Calculated properties

Ag$_{2}$Cu$_{2}$Zn (R$\bar{3}$m)
functional: GGA-PBEsol
V/N: 14 Å3/atom

Be$_{2}$Cd$_{3}$Se$_{4}$Te (Imm2)
functional: r2SCAN+D3(BJ)-ATM+SOC
V/N: 24 Å3/atom

AlNTi$_{2}$ (P6$_{3}$/mmc), -1.6% uniaxial strain along [0001]
functional: r²SCAN
V/N: 13 Å3/atom

C$_{4}$Cl$_{3}$CoGeO$_{4}$ (R3)
functional: r2SCAN+D3(BJ)
V/N: 19 Å3/atom

BaBiN$_{3}$ (Pm$\bar{3}$m)
functional: LAK
V/N: 17 Å3/atom

HfLa$_{2}$Rh$_{4}$Sn$_{3}$ (P$\bar{4}$m2)
functional: GGA-PBEsol
V/N: 21 Å3/atom

In$_{3}$Pu (P4/mmm)
functional: GGA-PBEsol
remark: not the ground state
V/N: 24 Å3/atom

NaS$_{4}$ScSn (Imma)
functional: r2SCAN+D3(BJ)-ATM
V/N: 23 Å3/atom

BaO$_{3}$Sr$_{3}$ (Imm2)
functional: MACE-MPA-0 (machine-learned potential)
V/N: 29 Å3/atom

GaLuSn$_{2}$ (P4/nmm)
functional: HISS
V/N: 23 Å3/atom

C$_{4}$HfSi$_{3}$ (P$\bar{4}$3m), Imm2 order with 50% unlike pairs
functional: LDA
V/N: 11 Å3/atom

Cu3SbSe4 (I-42m), +1% uniaxial strain along [001]
functional: OFR2
V/N: 22 Å3/atom
observed: unstrained Cu3SbSe4 (I-42m): volume 22.59 Å³/atom (diffraction)

plattnerite (lead dioxide)
functional: LDA
V/N: 14 Å3/atom
observed: volume 13.88 Å³/atom (diffraction)

aluminum monotelluride (Fm$\bar{3}$m)
functional: MACE-MPA-0 (machine-learned potential)
V/N: 25 Å3/atom

S$_{2}$Se$_{2}$SnZn$_{3}$ (Cmm2)
functional: PBEsol+D3(BJ)
remark: doubtful: it relaxed to a cell whose proportions differ from the given one's by over 8%
V/N: 22 Å3/atom

Pb4SnSe2Te3 (R3m), at 1 GPa
functional: HSE06
V/N: 31 Å3/atom

TiNi5Cu2 (I4/mmm), -1.6% biaxial strain in the (001) plane
functional: EAM (force field)
V/N: 12 Å3/atom

BaPdSn2 (Pnma)
functional: PET-MAD-S 1.6 (machine-learned potential)
V/N: 27 Å3/atom

AuLiO$_{4}$Sr$_{2}$ (P4/mmm), +1% biaxial strain in the (001) plane
functional: HSE06
V/N: 14 Å3/atom

HfS$_{8}$Se$_{2}$Sn$_{4}$ (P3m1)
functional: r2SCAN+rVV10
V/N: 23 Å3/atom

MnFeNi6 (P4/mmm), at 8 GPa
functional: GGA-PBEsol
V/N: 10 Å3/atom

O$_{8}$Pd$_{4}$Sr (R$\bar{3}$m)
functional: HSE06
V/N: 15 Å3/atom

HgS$_{2}$TeZn$_{2}$ (I$\bar{4}$m2)
functional: r²SCAN
V/N: 25 Å3/atom

TaGe (P63/mmc)
functional: MACE-MPA-0 (machine-learned potential)
V/N: 22 Å3/atom

Ba$_{2}$BrP (R$\bar{3}$m)
functional: PBEsol+D3(BJ)
V/N: 34 Å3/atom

MoNbGe2 (P-6m2), at 5 GPa
functional: MACE-MPA-0 (machine-learned potential)
remark: doubtful: it relaxed to a cell whose proportions differ from the given one's by over 8%
V/N: 17 Å3/atom

ZrTaCrC (P-6m2)
functional: BEEF-vdW
V/N: 15 Å3/atom

TiCrIr6 (P-6m2)
functional: OFR2
V/N: 14 Å3/atom

ordered Cu$_{2}$Zn$_{0.5}$Hg$_{0.5}$GeSSe$_{3}$ (Cm), +3% biaxial strain in the (001) plane
functional: SevenNet-l3i5+D3(BJ) (machine-learned potential)
V/N: 22 Å3/atom

Ba$_{3}$Sn$_{5}$ (Cmcm)
functional: PET-MAD-S 1.6 (machine-learned potential)
V/N: 36 Å3/atom
observed: volume 34.51 Å³/atom (diffraction)

SnIn2Se4 (R-3m), R-3m order with 20% unlike pairs
functional: rev-vdW-DF2
V/N: 26 Å3/atom

NiSi$_{2}$Zr (Cmcm)
functional: GGA-PBEsol
V/N: 14 Å3/atom